Calculated properties

Formula  Space group  Method  Formation energy from the elements [eV atom⁻¹]  experimental value
Bi2Ge3O9  P63/m, hexagonal  BLYP  -1.51  -
corundum-type V2O3  R-3c, rhombohedral  SCAN  -2.71  formation enthalpy = -296 kcal/mol (298 K)
La3CuO2S3  Pnma, orthorhombic  PBE0  -2.63  -
C15 TaV2  Fd-3m  HSE  -0.15  -
Nowotny–Juza LiZnP  -  rVV10  -0.57  -
IrS2  Pnma, orthorhombic  r2SCAN0  -0.65  formation enthalpy = -138 kJ/mol
Ba3NiTa2O9  P-3m1, trigonal  r2SCAN+rVV10  -3.12  -
KYbSiS4  P21, monoclinic  BEEF-vdW  -1.29  -
PrPt2  Fd-3m  BEEF-vdW, with its ensemble's spread  -1.01  -
B2 RhGa  Pm-3m  BEEF-vdW  -0.66  formation enthalpy = -146 kJ/mol (give or take 0.024, by direct synthesis calorimetry)
Cu2ZnSiS4  Pmn21  GGA-PBE  -0.56  -
C15 ZrZn2  -  revPBE+D3  -0.34  formation enthalpy = -148 kJ/mol (298 K)